First-principles data

Calculations on a 2D slab of InGaTe2 (two monolayers stacked with a 180° twist, tellurium above indium) with SCAN yield a computed minimum direct band gap of 1.130 eV.

Calculations on a 2D slab of titanium diselenide with PBE+D3(BJ) yield an enthalpy of formation of -1.00 eV/atom.

With HSE06@PBE, we obtain for β-magnesium arsenide in #164 a computed band gap of 1.54 eV. Experimentally, Mg3As2 (cubic, Ia-3) has a band gap of 2.6 eV.

Calculations on a 2D slab of TaSSe (two monolayers stacked with a 180° twist, selenium above sulfur) with PBE+D3(BJ) yield a lattice constant a of 3.370 Å, a mean NN distance of 2.512 Å, a distance between the outermost atomic planes of 9.906 Å and a spacing d between monolayer centers in the bilayer of 6.657 Å.

With HSE06 hybrid DFT, we obtain for a 2D slab of tungsten telluride (bilayer, 0° twist, Te atop Te) (remark: doubtful: the step to a band edge, which was taken from another method's bands, may not hold here) a computed minimum direct band gap of 1.608 eV.

Calculations on a sheet of BiSbSeTe2 (two layers, turned 180°, Te over Sb) with PBEsol+D3 yield an ionization potential (IP) of 4.79 eV.

With SCAN, we obtain for ZrTi in P-3m1 (2 + 2 superlattice) an average DOS within approximately ±0.4 eV of the Fermi level of 1.043 states/eV per atom.

With LAK, we obtain for SnPb in #123 ((1,1) superlattice) (remark: doubtful: the k-mesh, or the interpolation on it, may be too coarse) an average DOS within approximately ±0.4 eV of the Fermi level of 0.485 states/eV per atom.

Calculations on a 2D slab of InGaSeTe (2L, parallel, top-layer Se over bottom-layer Te) with PBE0@PBE (remark: doubtful) yield an electron affinity χ of 3.94 eV.

With HSE06 hybrid DFT, we obtain for a 2D slab of WSTe a computed minimum direct band gap of 2.271 eV.

Calculations on a 2D slab of Bi2SeTe2 (bilayer, one layer rotated by 180°, Te directly above Te) with HSE06@PBE (remark: doubtful) yield an electron affinity χ of 4.93 eV.

With r2SCAN meta-GGA, we obtain for cubic SrTiO3 in Pm-3m an electron band mass of 0.60 m0. Experiment gives SrTiO3 (Pm-3m) an electron mass of 1.8 mₑ (roughly, a density-of-states mass, at light doping, below 9 K, from the electronic specific heat, on Nb-doped single crystals).